Q: What does HSE06 give for BaSnO₃ in Pm3̄m (fixed BaFeO₃ cell)?
A: The computed smallest direct gap is 5.005 eV.
Experimentally, unstrained BaSnO3 (cubic perovskite, Pm-3m) has a smallest direct gap of 3.1 eV (single crystal, optical transmission).

Q: What does RPBE give for rhombohedral perovskite KNbO₃ (ε_[112̄0] = +1%, uniaxial)?
A: The computed smallest direct gap is 3.231 eV.

Q: What does GGA-PBE give for InGaAlSb3 in Cm?
A: The computed smallest direct gap is 0.353 eV.

Q: What does HSE06@PBE give for Ge4SSe3 in Pm (+2% biaxial strain in the (001) plane, other dimensions held)?
A: The computed smallest direct gap is 1.630 eV.

Task: estimate the LDA result for BaSn3O4 in Cm (at 2 GPa).
Answer: computed smallest direct gap 0.834 eV

Q: What does HSE06 give for Cd2HgS2Se in P3m1 (-0.8% biaxial strain in the (0001) plane)?
A: The computed smallest direct gap is 0.853 eV.

Task: estimate the PBE0@PBE result for Mg₂CdZnTe₄ in P3m1.
Answer: computed smallest direct gap 2.677 eV

Task: estimate the PBEsol+D3(BJ) result for InGa₃TeSe₃ in P3m1 (+2.4% [11̄00]/[112̄0] shear strain).
Answer: computed smallest direct gap 0.170 eV

Task: estimate the PBE0@PBE result for beta-Si₃N₄ (ε_[112̄0] = +2%, uniaxial).
Answer: computed smallest direct gap 6.701 eV
As measured, unstrained Si3N4 (c (cubic), Fd-3m) has a band gap of 4.8 eV.

Q: What does GW (G0W0@PBE) give for NaNbO₃ in R3m (-0.75% equibiaxial strain in (0001))?
A: The computed smallest direct gap is 4.858 eV.
Experiment gives unstrained NaNbO3 (Pbcm) a smallest direct gap of 4.45 eV (295 K, spectroscopic ellipsometry).

Task: estimate the AM05 result for ZrGeSi₂O₈ in P3m1 (fixed TiGeSi₂O₈ cell).
Answer: computed smallest direct gap 4.798 eV

Task: estimate the GW (G0W0@PBE) result for rock-salt SrSe in Fm-3m (at 8 GPa).
Answer: computed smallest direct gap 3.809 eV
Measurements on SrSe (NaCl structure, Fm-3m) at ambient pressure find a smallest direct gap of 4.47 eV (2 K, at X).